Calculated properties

Q: What does GGA-PBEsol give for Ti₂PbBaO₆ (space group Pmm2) (+3% biaxial strain in the (001) plane)?
A: The cell parameter a is 4.051 Å, the lattice constant b is 8.086 Å, the length of lattice vector c is 3.948 Å, the D_calc is 6.887 g cm⁻³, the average nearest-neighbor distance is 2.073 Å and the minimum first-shell distance around Ba is 2.791 Å.

Task: estimate the GGA-PBEsol result for GeSiCSn (space group Pm) (-0.5% biaxial strain in the (010) plane).
Answer: N(E) within ~0.2 eV of E_F 0.311 states/eV per atom, ΔE vs. the undeformed cell 0.398 meV/atom and average in-plane normal stress (+ tensile, − compressive) -0.653 GPa

Task: estimate the GGA-PBEsol result for SnSi₅ (space group P2₁/m) (-1% biaxial strain in the (001) plane).
Answer: volume 22 A^3/atom

Q: What does GGA-PBE give for hafnium silicate (space group C2)?
A: The E_f is -3.0 eV/atom.
Measurements on HfSiO4 (I41/amd) find a formation enthalpy of -2050 kJ/mol (powder, 298 K, drop solution calorimetry).

Q: What does PBE+U give for Cu2FeO2F (space group P-3m1)?
A: The volume is 11 A^3/atom.

Task: estimate the HSE03 result for InGaO3 (space group Cm).
Answer: calculated E_gap 2.5 eV
Measurements on InGaO3 (β-Ga2O3 type, C2/m) find a band gap of 3.3 eV (approximate).

Q: What does r2SCAN meta-GGA give for Mo₂WTaP₄ (space group Amm2)?
A: The N(E) within ~0.2 eV of E_F is 0.371 states/eV per atom.

Q: What does revPBE give for TaCu₃Se₃S (space group R3m)?
A: The volume is 24 A^3/atom.